Calculated properties

formula, space group, case, functional, remark, result, expt.
cubic TiOs2Sn, Fm-3m, -, DFT-r2SCAN, -, lowest optical phonon at the zone centre (negative if imaginary) 178.4 cm⁻¹, -
trigonal Sc3In2GaN6, P3m1, -, PET-OMat-S (machine-learned potential), -, lowest optical phonon at the zone centre (negative if imaginary) 56.22 cm⁻¹, -
Ca2SrI6, P-62m, -, MACE-MPA-0+D3(BJ) (machine-learned potential), -, lowest optical phonon at the zone centre (negative if imaginary) -69.69 cm⁻¹, -
rhombohedral ordered ZnSn0.5Si0.5O3, R3, +2.4% (11-20) biaxial strain, DFT-PBEsol, -, lowest optical phonon at the zone centre (negative if imaginary) 95.50 cm⁻¹; mean electronic relative permittivity 4.639; long-wavelength refractive index (mean over directions) 2.154, -
Mg3LaAl8, P3m1, -, DFT-PBEsol, -, lowest optical phonon at the zone centre (negative if imaginary) 99.95 cm⁻¹; resistivity from phonons at 300 K (in the basal plane) 18.34 μΩ cm; resistivity from phonons at 300 K (along c) 36.82 μΩ cm; electron-phonon coupling constant λ 0.349; electrons' mean free path at 300 K 9.099 nm, -
orthorhombic Mg2ZnO3, Immm, under 8 GPa pressure, DFT-PBEsol, -, lowest optical phonon at the zone centre (negative if imaginary) 171.4 cm⁻¹; mean lattice thermal conductivity at 300 K 24.36 W/(m K); mean lattice thermal conductivity at 300 K with a single isotope of each element 25.18 W/(m K), -
tetragonal RuSi2, I4/mcm, -, DFT-HSE06, -, lowest optical phonon at the zone centre (negative if imaginary) 67.66 cm⁻¹, -
tetragonal TaNi2Cu, P4/mmm, -, EAM (force field), -, lowest optical phonon at the zone centre (negative if imaginary) 128.6 cm⁻¹, -
hexagonal zinc diphosphide (ZnP2), P6_3/mmc, -, DFT-HSE06, -, lowest optical phonon at the zone centre (negative if imaginary) 53.59 cm⁻¹, -
tetragonal Au4Cu3, I4/mmm, -, EAM (force field), doubtful: it relaxed to a cell whose proportions differ from the given one's by over 8%, lowest optical phonon at the zone centre (negative if imaginary) 45.87 cm⁻¹, -
BaSrGe, F-43m, -, PET-MAD-S 1.6+D3(BJ) (machine-learned potential), -, lowest optical phonon at the zone centre (negative if imaginary) 102.9 cm⁻¹, -
B4N2AsP, Pm, at 4.5 GPa, HSE12s, -, lowest optical phonon at the zone centre (negative if imaginary) 171.7 cm⁻¹, -
hexagonal Zr2GeN, P6_3/mmc, -, PET-OMat-S (machine-learned potential), -, lowest optical phonon at the zone centre (negative if imaginary) 78.91 cm⁻¹, -
V6SnSb, Pm-3, -, PET-OMat-S (machine-learned potential), -, lowest optical phonon at the zone centre (negative if imaginary) 94.48 cm⁻¹, -
tetragonal silver tetraiodocadmate (Ag2CdI4), P-42m, -, DFT-r2SCAN, -, lowest optical phonon at the zone centre (negative if imaginary) 24.99 cm⁻¹, -
rhombohedral PbBi2S4, R-3m, -, DFT (LDA), -, lowest optical phonon at the zone centre (negative if imaginary) 36.53 cm⁻¹, -
tetragonal TiZn2Si, P4/mmm, -, DFT (LDA), -, lowest optical phonon at the zone centre (negative if imaginary) 159.0 cm⁻¹, -
Tl3ClBr2, P-3m1, -, DFT (LDA), -, lowest optical phonon at the zone centre (negative if imaginary) 38.40 cm⁻¹, -
rhombohedral LaNiAl4Ge2, R-3m, -, DFT-r2SCAN, -, lowest optical phonon at the zone centre (negative if imaginary) 84.23 cm⁻¹, -
monoclinic Cu3Sn4, C2/m, in the Au3Sn4 lattice, SevenNet-l3i5 (machine-learned potential), -, lowest optical phonon at the zone centre (negative if imaginary) 30.66 cm⁻¹, -
GaAl2N3, Imm2, +1.5% uniaxial strain along [001], DFT-PBEsol, -, lowest optical phonon at the zone centre (negative if imaginary) 207.5 cm⁻¹; mean electronic relative permittivity 5.000; long-wavelength refractive index (mean over directions) 2.236, "GaAl2N3 (alloy, P63mc): refractive index = 2.176 (film, in the basal plane, prism coupling at 632.8 nm)"
orthorhombic ditantalum pentoxide (Ta2O5), Cmmm, shear strain of +1.2% between the [100] and [010] directions, DFT-PBEsol, -, lowest optical phonon at the zone centre (negative if imaginary) 13.67 cm⁻¹; mean lattice thermal conductivity at 300 K 13.03 W/(m K); mean lattice thermal conductivity at 300 K with a single isotope of each element 13.04 W/(m K), "Ta2O5 (phase not stated): thermal conductivity = 0.2 W/(m K) (thin film coating, photothermal displacement)"
alpha-iron disilicide, -, under uniaxial strain of +1% in the [001] direction, rVV10, -, lowest optical phonon at the zone centre (negative if imaginary) 223.2 cm⁻¹, -
tetragonal TiTaO4, I4_1md, -, DFT-PBEsol, -, lowest optical phonon at the zone centre (negative if imaginary) 82.73 cm⁻¹, -
monoclinic TlCl2Br, Cm, under 4.5 GPa pressure, rev-vdW-DF2, -, lowest optical phonon at the zone centre (negative if imaginary) 29.20 cm⁻¹, -
rhombohedral ScAlPAs, R3m, +1% (11-20) biaxial strain, DFT-PBEsol, -, lowest optical phonon at the zone centre (negative if imaginary) 21.97 cm⁻¹; mean electronic relative permittivity 9.394; long-wavelength refractive index (mean over directions) 3.065, -
hexagonal MgMoN2, P6_3/mmc, +4.5% (10-10) biaxial strain, DFT-r2SCAN, -, lowest optical phonon at the zone centre (negative if imaginary) 96.52 cm⁻¹; mean electronic relative permittivity 11.45; long-wavelength refractive index (mean over directions) 3.384, -
rhombohedral Sc4Y3N7, R3m, -, DFT-r2SCAN, -, lowest optical phonon at the zone centre (negative if imaginary) 79.03 cm⁻¹, -
rhombohedral ordered Ga0.8Al0.2P0.4As0.6, R3m, -, GFN1-xTB (tight binding), -, lowest optical phonon at the zone centre (negative if imaginary) 39.09 cm⁻¹, -
tetragonal Pt2Ni4Al3Ge3, I4/mmm, -, DFT-r2SCAN, -, lowest optical phonon at the zone centre (negative if imaginary) -63.94 cm⁻¹, -
Ca2PdAu, Fm-3m, "+1% biaxial strain in the (110) plane, other dimensions held", SOGGA, -, lowest optical phonon at the zone centre (negative if imaginary) 51.22 cm⁻¹, -
cubic LiTiRhPb, F-43m, -, DFT-r2SCAN, -, lowest optical phonon at the zone centre (negative if imaginary) 161.4 cm⁻¹; mean electronic relative permittivity 21.19; long-wavelength refractive index (mean over directions) 4.604; birefringence (extraordinary less ordinary index) 0.000, -